| Compound | Symmetry | Case | lab value | Functional | Result |
|---|---|---|---|---|---|
| tetragonal ordered Ga₀.₂₅Al₀.₇₅N | P4̄m2 | uniaxially strained by +3% along [001] | - | DFT-PBEsol | Hill shear modulus 113.8 GPa; Young's modulus (Voigt–Reuss–Hill average) 284.8 GPa; C11 392.9 GPa; C12 35.57 GPa; C13 139.4 GPa |
| trigonal ZnSiN₂ | P3m1 | under 4.5 GPa pressure | - | DFT-PBEsol | calculated bandgap energy 0.8 eV |
| CsCl-type IrAl | - | - | - | PET-OMAD-S (machine-learned potential) | aggregate compressional wave velocity VP 5.271 km/s; polycrystalline shear wave velocity 2.888 km/s; Debye temperature from elastic constants 404.1 K |
| 6H-SiC | - | initialized in form 2 of P63mc | volume = 10.36 Å³/atom (6-layer polytype, diffraction) | DFT-PBEsol | mean atomic volume 10 Å3/atom |
| antifluorite Li₂Te | Fm3̄m | - | - | DFT (LDA) | electron band mass 0.35 m_e |
| hexagonal LiMg₇ | P6̄m2 | - | - | PET-OMAD-S (machine-learned potential) | mean atomic volume 22 Å3/atom |
| cubic ZnTe | F4̄3m | - | shear modulus = 23.5 GPa, Young's modulus = 61.1 GPa, Poisson's ratio = 0.3, longitudinal speed of sound = 3.8 km/s (298 K) | PET-OMAD-S (machine-learned potential) | Hill shear modulus 23.45 GPa; Young's modulus (Voigt–Reuss–Hill average) 60.68 GPa; energy relative to wurtzite -3.33 meV/atom; νH 0.294; aggregate compressional wave velocity VP 3.749 km/s; polycrystalline shear wave velocity 2.025 km/s |
| rhombohedral AlBN₂ | R3m | - | - | DFT-r2SCAN | mean atomic volume 8 Å3/atom |